* ZrTiCu (space group No. 129): PBEsol volume per atom 16.8 Å³ per atom
* Mg5MnPt6 (space group No. 71), neutral Pt vacancy defect (next to 7 Mg, 1 Mn and 4 Pt), 24-atom cell: r2SCAN+rVV10 density of states within about 0.4 eV of the Fermi energy 0.260 states/eV per atom, spin polarization near the Fermi level -8.26 %, total spin moment per cell 9.036 μ_B, maximum site-projected spin moment 4.224 μ_B
* MnCoGa (space group No. 107): PET-OMat-S (machine-learned potential) wavenumber of the lowest-lying optical phonon at the Brillouin zone centre (negative if imaginary) 193.6 cm-1
* CeNi4B (space group P6/mmm), neutral Ni vacancy (6-fold site), 36-atom cell: r2SCAN mean radial displacement of the defect's first coordination shell (positive outward) 0.004 Å, max. displacement of host atoms 0.145 Å
* NbVMo2 (space group No. 225), neutral Mo-on-Nb antisite defect, 32-atom cell, from the pure elements: HSE06 (remark: doubtful: it includes the strain energy of another functional's geometry) energy of formation -0.08 eV
* MgZrNi2, (010) film, about 10 Å thick (on the ordered crystal's own axes): r2SCAN work function φ 3.77 eV
* NiAgZn4 (space group No. 12): PET-OMat-S (machine-learned potential) shear modulus (VRH average) 24.49 GPa, Hill-averaged Young's modulus 67.79 GPa, isotropic Poisson ratio (VRH) 0.384, longitudinal acoustic velocity (polycrystalline average) 3.962 km/s, transverse elastic wave velocity in the polycrystal 1.720 km/s, Debye temperature from elastic constants 238.2 K
* V8Ru (space group I4/mmm): MACE-MPA-0 (machine-learned potential) single-crystal elastic constant C44 48.41 GPa, isotropic Poisson ratio (VRH) 0.363, longitudinal acoustic velocity (polycrystalline average) 6.543 km/s, transverse elastic wave velocity in the polycrystal 3.032 km/s, Debye temperature from elastic constants 428.0 K
* BaRhPdSb2, (100) film, about 9 Å thick (on the ordered crystal's own axes): PBEsol unit-cell edge length a 4.695 Å, b-axis lattice constant 10.44 Å, average distance from each atom to its closest neighbor 2.735 Å, thickness between the outermost atoms 7.309 Å
* Sc2PdAg (space group P4/mmm), (110) surface, 14.1 Å film: PET-MAD-S 1.6 (machine-learned potential) surface energy 1.27 J/m²
* Sb2AsS2 (space group No. 12), substitutional Rh impurity at the Sb site (3-fold site), 1 in 12: r2SCAN+D3(BJ) energy of substitution 0.59 eV
* Ca2Al2O5 (space group Ima2), As substituting for O (site 1 of 3), 10% As: DD-RSH-CAM theoretical electronic gap between occupied and empty levels 2.822 eV, total spin moment per cell 1 μ_B, maximum site-projected spin moment 0.523 μ_B
* SnSeTe(010) slab (space group No. 62), 6.0 Å film: r2SCAN electron affinity 4.38 eV
* PbHfO3(10-11) slab (space group No. 148), 13.9 Å film: HISS theoretical bandgap 3.87 eV; vs measured: bulk PbHfO3 (perovskite, Pbam): band gap 3.4 eV (optical measurement)
* A-Gd2O3(0001) slab, 17.5 Å film: PBEsol electron affinity 2.85 eV; vs measured: Gd2O3 (Ia-3): electron affinity 2.5 eV
* 2H-NbS2, substitutional In impurity at the Nb site, 1 in 8: rVV10 density of states within about 0.4 eV of the Fermi energy 0.636 states/eV per atom
* Ca2MnBr6, sheet: r2SCAN maximum site-projected spin moment 4.632 μ_B
* GaS2 (space group No. 2), sheet, 2 layers: HISS IP 6.11 eV
* Ba2Pb (space group Pnma), (001) surface, 5.3 Å film: rev-vdW-DF2 (remark: doubtful: it includes the strain energy of another functional's geometry) surface energy 0.52 J/m²
* Cd3SnSe4 (space group No. 123): r2SCAN unit-cell edge length a 4.090 Å, c lattice constant 11.48 Å
* Co2Ni3(110) slab (space group No. 139), 3.4 Å film: HSEsol theoretical bandgap 0.00 eV
* Nb2Pt3S8Se2 (space group No. 164), substitutional Bi impurity at the Se site, 1 in 6: OFR2 density of states within about 0.4 eV of the Fermi energy 0.350 states/eV per atom
* MgAs2 (space group No. 98), substitutional Li impurity at the Mg site, 1 in 16: r2SCAN+D3(BJ)-ATM theoretical widest band gap in the vicinity of the Fermi level 1.166 eV, theoretical electronic gap between occupied and empty levels 0.000 eV
* Zr2WMoS8 (space group No. 6): SOGGA11 density of states within about 0.4 eV of the Fermi energy 0.539 states/eV per atom
* InSiTe3 (space group No. 162), sheet, 2 layers: HSE12s electron affinity 4.39 eV
* Zr2CoNi (space group P21/m): PBEsol density of states within about 0.4 eV of the Fermi energy 0.808 states/eV per atom
* Hf3Te2Se4 (space group No. 6): r2SCAN+D3(BJ) ΔHf -1.36 eV per atom
* Pd3Ag2Sn (space group No. 10), substitutional In impurity at the Pd site (next to 6 Ag, 4 Pd and 2 Sn), 1 in 12: PET-OMAD-S (machine-learned potential) energy of substitution 0.44 eV
* BaRhTeO6(11-20) slab (space group No. 149), 5.2 Å film: r2SCAN surface energy 1.03 J/m²
* Sn2GeSi5 (space group P3m1), neutral Si interstitial, 64-atom cell, from the pure elements: r2SCAN-L (remark: doubtful: it includes the strain energy of another functional's geometry) energy of formation 2.67 eV
* Hf2TiN2 (space group C2/m), (001) surface, 11.3 Å film: r2SCAN density of states within about 0.2 eV of the Fermi energy 0.543 states/eV per atom
* MgIr8(100) slab (space group No. 139), 8.2 Å film: MVS density of states within about 0.2 eV of the Fermi energy 1.079 states/eV per atom